ordered Ge0.25Si0.75 (No. 160), P = 3 GPa / GFN1-xTB (tight binding) (remark: without LO-TO splitting) / highest phonon wavenumber at q = 0 (without LO–TO splitting) 471 cm-1 [experiment: Ge0.25Si0.75 (diamond-type random alloy, Fd-3m): highest zone-centre phonon = 502 cm⁻¹ (film, 300 K, Raman scattering)]
ordered Mg0.5Zn0.5Te (No. 160) / PBEsol (remark: without LO-TO splitting) / highest phonon wavenumber at q = 0 (without LO–TO splitting) 265 cm-1
CdHgSTe (No. 156), under biaxial strain of -0.5% in the (0001) plane / SevenNet-l3i5 (machine-learned potential) (remark: without LO-TO splitting) / highest phonon wavenumber at q = 0 (without LO–TO splitting) 241 cm-1
NbS2 (P63/mmc) / GFN1-xTB (tight binding) (remark: without LO-TO splitting) / highest phonon wavenumber at q = 0 (without LO–TO splitting) 352 cm-1 [experiment: NbS2 (3-layer polytype, R3m): highest zone-centre phonon = 450 cm⁻¹ (Raman spectroscopy)]
In2GaN2As (Imm2) / PBE (remark: without LO-TO splitting) / highest phonon wavenumber at q = 0 (without LO–TO splitting) 533 cm-1
GeSi5N8 (R-3m), -3% biaxial strain in the (0001) plane, other dimensions held / PBEsol (remark: without LO-TO splitting) / highest phonon wavenumber at q = 0 (without LO–TO splitting) 1016 cm-1
platinum silicide (No. 198) / PBE (remark: without LO-TO splitting) / highest phonon wavenumber at q = 0 (without LO–TO splitting) 287 cm-1
MgCu2ZnO4 (No. 47) / MACE-MPA-0 (machine-learned potential) (remark: without LO-TO splitting) / highest phonon wavenumber at q = 0 (without LO–TO splitting) 458 cm-1
cinnabar-type mercury selenide, (10-10) plane strained biaxially by +4.5%, remaining dimensions unchanged / PBEsol (remark: without LO-TO splitting) / highest phonon wavenumber at q = 0 (without LO–TO splitting) 217 cm-1 [experiment: unstrained HgSe (F-43m): highest zone-centre phonon = 133 cm⁻¹ (90 K, Raman scattering)]
ordered Sc0.5Al0.5N (No. 164), under biaxial strain of -0.75% in the (0001) plane / PET-OMAD-S (machine-learned potential) (remark: without LO-TO splitting) / highest phonon wavenumber at q = 0 (without LO–TO splitting) 749 cm-1
CoAgNi2Ge4 (No. 6) / MACE-MPA-0 (machine-learned potential) (remark: without LO-TO splitting) / highest phonon wavenumber at q = 0 (without LO–TO splitting) 256 cm-1
Lu3InS4 (Pm-3m) / SevenNet-0 (machine-learned potential) (remark: without LO-TO splitting) / highest phonon wavenumber at q = 0 (without LO–TO splitting) 227 cm-1